| Compound | Space group | Case | Theory | Remark | Result | experiment |
|---|---|---|---|---|---|---|
| SrMo4W2S8 | P-1, #2 | - | r²SCAN | doubtful: the cells may differ in a second way, such as a distortion that only some of them made, so their differences needn't come from the stated change | DOS within ~0.4 eV of E_F 0.417 states/eV per atom; formation energy referenced to the R-3 phases of SrMo6S8 and SrW6S8 -13.85 meV/atom | - |
| BaCu2P4 (010) | Fddd, #70 | 10.0 Å slab | r²SCAN | - | γ_surf 0.76 J/m2 | - |
| TiWN (110) | I4_1md, #109 | 7.4 Å slab | rev-vdW-DF2 | - | work function φ 3.76 eV | - |
| Mg4ScZn5 | P4/mmm, #123 | - | LDA | doubtful: it includes the strain energy of another functional's geometry | E_form -0.14 eV atom⁻¹ | - |
| TaGe2 | P3_212, #153 | - | r²SCAN | doubtful: the average over energy may be far from the value at the Fermi level itself, and can even change the other way | DOS within ~0.4 eV of E_F 0.300 states/eV per atom | - |
| chloromagnesite (MgCl2) | - | ultrathin sheet, thickness of 4 layers | HSE06+D3 | - | theoretical bandgap 7.18 eV | bulk MgCl2 (R-3m): band gap = 9.2 eV |
| In2AlGa2P3S3 | Pmm2, #25 | - | r²SCAN | - | shear sound speed (polycrystalline) 2.709 km/s; Debye temperature derived from elastic moduli 314.7 K | - |
| ThCr2Si2-type SrRh2As2 | - | - | PBEsol+DMFT | - | maximum PM-phase persistent d-shell moment 0.099 μB; largest unscreened (instantaneous) d-shell local moment 1.206 μB; mass enhancement m*/m 1.092 | - |
| Rh2Ga5 | P-1, #2 | neutral point defect V(Ga) (12-fold site), rhodium-rich, 28 atoms/cell | r²SCAN | - | E_f 0.39 eV | - |
| defect chalcopyrite CdAl2Se4 | - | - | HSE06@PBE | - | theoretical largest spacing between adjacent energy levels near the Fermi level 2.966 eV; theoretical energy gap between occupied and unoccupied states 2.966 eV | band gap = 3.08 eV (13 K, optical energy gap) |
| ZrCd (110) | P4/nmm, #129 | 8.7 Å slab | r²SCAN | - | average distance from each atom to its closest neighbor 3.023 Å; geometric slab thickness excluding atomic radii 6.510 Å; minimum interatomic distance 3.010 Å | - |
| auricupride (AuCu3) | - | point defect Ti(Au), 1 of 8 replaced | r2SCAN+D3(BJ) | - | DOS within ~0.4 eV of E_F 0.352 states/eV per atom | - |
| Y6CoBr10 (001) | P-1, #2 | 8.4 Å slab | HSE06 | - | ionization energy 4.34 eV | - |
| Pb7SnS6Se2 | P-1, #2 | - | r²SCAN | - | lattice parameter a 4.247 Å; lattice parameter b 7.354 Å; unit cell dimension c 14.72 Å | - |
| HgZn4S3Te2 (010) | Cm, #8 | 4.1 Å slab | PBEsol | - | ionization energy 5.63 eV | - |
| CsAcTe2 | Cmcm | - | HSE06 | - | theoretical bandgap 2.62 eV | - |
| Sn2GeSi11 | Cm, #8 | point defect In(Sn) (site 1 of 2), 1 of 6 replaced | HSE06 | doubtful | total spin moment per cell 0.000 μB; maximum spin magnetic moment on a single atom 0.000 μB | - |
| KLuO2 (11-20) | R-3m, #166 | 8.4 Å slab | PBEsol | - | γ_surf 1.25 J/m2 | - |
| Pt2AuSn4 | R-3m, #166 | point defect In(Sn) (6-fold site), 1 of 16 replaced | SOGGA | - | DOS within ~0.4 eV of E_F 0.342 states/eV per atom | - |
| Ca4Zn3In | I4/mmm | neutral Ca-on-In antisite, 32-atom cell | r²SCAN | - | DOS within ~0.4 eV of E_F 0.636 states/eV per atom | - |
| Sn5GeN8 | R-3m, #166 | - | PET-MAD-S 1.6 (machine-learned potential) | - | E_form 0.07 eV atom⁻¹ | - |
| Sc6Zr2O | C2/m, #12 | - | PBEsol | - | atomic volume 20.4 A^3/atom | - |
| La2AgSi | P2_1/m, #11 | - | mBEEF | doubtful: it includes the strain energy of another functional's geometry | E_form -0.49 eV atom⁻¹ | - |
| MgCu2SiS3Se | Cm, #8 | point defect Br(S) (site 2 of 2), 1 of 12 replaced | B3LYP | - | theoretical largest spacing between adjacent energy levels near the Fermi level 1.411 eV; theoretical energy gap between occupied and unoccupied states 1.411 eV; total spin moment per cell 1 μB; maximum spin magnetic moment on a single atom 0.267 μB | - |